[PBEsol] TaW2, thin film exposing the (10-10) face, about 8 Å thick ({211} on the underlying cubic axes): work function = 4.35 eV
[PBE] Fe2O3 (R-3c), (0001) surface plane, 8.9 Å film: work function = 3.96 eV; vs lab value: work function 5.4 eV (α, single crystal, (0001) face, polished and annealed)
[PBE] tetragonal CsO2, (100) surface plane, 6.7 Å film: work function = 3.67 eV
[PBEsol] BaCu2As2, thin film exposing the (101) face, about 8 Å thick (on the ordered crystal's own axes), with Sb for the outermost As (remark: doubtful): work function = 4.64 eV
[PBE] NbW3C4 (Imm2), (100) surface, 4.4 Å film: work function = 4.33 eV
[MS2] TiMoTe4, sheet: work function = 5.21 eV
[PBEsol] Cu3Al2, thin film exposing the (001) face, about 10 Å thick ({103} on the underlying tetragonal axes), with In for the outermost Al: work function = 4.13 eV
[PBE+D3(BJ)] HgPBr (Cm), two-dimensional crystal, 2 layers (remark: doubtful): work function = 3.22 eV
[PBE] B2 NiAl (Pm-3m), (110) surface plane, 6.1 Å film: work function = 4.57 eV; vs lab value: work function 4.81 eV (CsCl structure (B2), (110) face, photoemission low-energy cutoff)
[r2SCAN] W2Mo (C2/m), (100) surface plane, 19.1 Å film: work function = 3.98 eV
[PBE] NbP2 (C2/m), (100) surface plane, 15.4 Å film: work function = 3.63 eV
[LDA] orthorhombic NiGe, (010) surface plane, 6.9 Å film: work function = 4.89 eV
[rev-vdW-DF2] HfTa2C3 (Cmcm), (001) surface, 6.7 Å film: work function = 3.60 eV
[PBEsol] rock-salt MnO (Fm-3m), (001) surface, 4.3 Å film (remark: not the ground state): work function = 3.08 eV
[WC] ordered PtGe0.5Si0.5 (Pmc21), (010) surface plane, 18.1 Å film: work function = 4.68 eV
[PBEsol] tetragonal WSi2, (001) surface plane, 15.6 Å film: work function = 4.53 eV; vs lab value: WSi2 (I4/mmm): work function 4.62 eV
[PBEsol] Ru2Ni2Cu (C2/m), (001) surface, 10.8 Å film: work function = 5.06 eV
[PBE] Cu2As (P4/nmm), (001) surface plane, 5.9 Å film: work function = 4.99 eV
[PBEsol] CoCuSi4 (R-3m), (11-20) surface plane, 3.9 Å film: work function = 4.61 eV
[r2SCAN+rVV10] TiWC2 (R-3m), (11-20) surface, 7.6 Å film: work function = 4.15 eV
[PBE] W (Im-3m), (110) surface, 11.2 Å film: work function = 4.75 eV; vs lab value: work function 5.25 eV (bcc, single crystal, (110) face, field emission retarding potential)
[RPBE] Al4P2S3, thin film exposing the (11-20) face, about 8 Å thick (on the ordered crystal's own axes), with Te for the outermost S: work function = 5.30 eV
[LDA] Ru2P (Fm-3m), (111) surface plane, 6.3 Å film: work function = 4.95 eV
[PBEsol] rock-salt TiN, (001) surface plane, 8.4 Å film: work function = 2.82 eV; vs lab value: TiN (Fm-3m): work function 4.6 eV